Formula & Symmetry & Case & Method & Remark & Result & experiment \\
\hline
LiYZn₆P₅ & I4mm & at 1.5 GPa & PBE+D3(BJ) & - & density of states within about 0.4 eV of the Fermi energy 0.248 states/eV per atom & - \\
WMoO₆ & Pmm2 & (001) biaxial strain, ε = -1.2% & PBE & - & average in-plane normal stress (+ tensile, − compressive) -4.675 GPa & - \\
Li₄NbO₄ & I4/m & - & PBEsol & - & unit-cell edge length a 7.629 Å; unit-cell parameter c 3.265 Å; calculated density 3.228 g/cm^3; average nearest-neighbour interatomic distance 1.925 Å; shortest Nb–neighbor distance in the first coordination shell 1.935 Å; largest Nb–ligand distance in the first coordination shell 1.935 Å & - \\
Cd₅Hg₅S₂Se₈ & Cm & - & PET-MAD-S 1.6 (machine-learned potential) & - & formation energy from the elements -0.51 eV per atom & - \\
CdZnSe₂ & P4̄m2 & - & AM05 & - & directionally averaged hole effective mass (harmonic mean) 0.194 m0 & - \\
sulvanite-type copper tantalum sulfide & - & at the lattice parameters of Cu₃TaSe₄ & HSE06 & - & computed bandgap 3.03 eV & unstrained Cu3TaS4 (P-43m): band gap 2.75 eV (powder, optical measurement) \\
Bi₃InN₄ & Pm3̄m & - & PET-MAD-S 1.6 (machine-learned potential) & - & cell volume per atom 15.7 A^3/atom & - \\
Fe2HF & P-4m2 & at 6 GPa & MACE-MPA-0 (machine-learned potential) & doubtful: it relaxed to a cell whose proportions differ from the given one's by over 8% & cell volume per atom 12.0 A^3/atom & - \\
Sn2AlTaO6 & P4/mmm & - & LDA & - & cell volume per atom 11.7 A^3/atom & - \\
HfSiC₂ & P3m1 & - & PBE & doubtful & directionally averaged hole effective mass (harmonic mean) 1.394 m0 & - \\
BaMgHfZrO₆ & Pmmm & - & PBEsol & - & conduction-band effective mass 0.38 m0 & - \\
manganous iodide & C2/m & +0.8% strain applied along the [010] axis & PBE & - & net spin moment 0.00 μB per atom & - \\